{"compound": "MgBi₂Te₄", "space_group": "R3̄m, No. 166", "method": "r²SCAN+rVV10", "ΔEf [eV atom⁻¹]": -0.48}
{"compound": "PbCdK₂", "space_group": "Cmcm, No. 63", "experiment": "PbCdK2 (Ama2): volume = 38.04 Å³/atom (diffraction)", "method": "r²SCAN", "mean atomic volume [Å³ per atom]": 38.8}
{"compound": "Al₃Li₂Cs₂Cl₁₃", "space_group": "P1, No. 1", "method": "r²SCAN+rVV10", "magnetic moment [μ_B/atom]": 0.00}
{"compound": "Co₅Sc", "space_group": "P6/mmm, No. 191", "method": "PBE", "maximum local magnetic moment [Bohr magnetons]": 1.61, "saturation magnetic polarisation Js [T]": 1.06, "abs(P(EF)) [%]": 78, "FM stabilisation energy against the most favourable competing order [meV per magnetic atom]": 74}
{"compound": "Ti₃O₂", "space_group": "Cmmm, No. 65", "method": "PBE", "ΔEf [eV atom⁻¹]": -2.01}
{"compound": "Na₄O₄H₂", "space_group": "Cmce, No. 64", "method": "r²SCAN+rVV10", "computed band-gap energy [eV]": 2.06}
{"compound": "β′-RuTa", "method": "r²SCAN", "bulk modulus [GPa]": 270}
{"compound": "SrBi2Se4", "space_group": "I-42d", "method": "r²SCAN+rVV10", "magnetic moment [μ_B/atom]": 0.00}
{"compound": "CrBO₃", "space_group": "R3̄c, No. 167", "method": "r²SCAN+rVV10", "ρ [g cm⁻³]": 4.29, "ΔE vs. competing phases [meV per atom]": -40, "crystal binding energy relative to isolated atoms [eV atom⁻¹]": 6.29}
{"compound": "Cs₃Sb", "space_group": "P6₃/mmc, No. 194", "method": "HSE06+D3", "mean atomic volume [Å³ per atom]": 45.5}
{"compound": "monoclinic VLiO₃", "space_group": "C2/c, No. 15", "experiment": "band gap = 3.1 eV (powder, 295 K, diffuse reflectance)", "method": "HSE06", "computed direct gap Eg^dir [eV]": 4.78}
{"compound": "Cr₄Mn₂SeS₇", "space_group": "R3m, No. 160", "experiment": "MnCr2S3.5Se0.5 (alloy, spinel, Fd-3m): saturation moment per atom = 0.457 μB (1.5 K, extrapolated to zero field)", "method": "r²SCAN", "magnetic moment [μ_B/atom]": 0.86}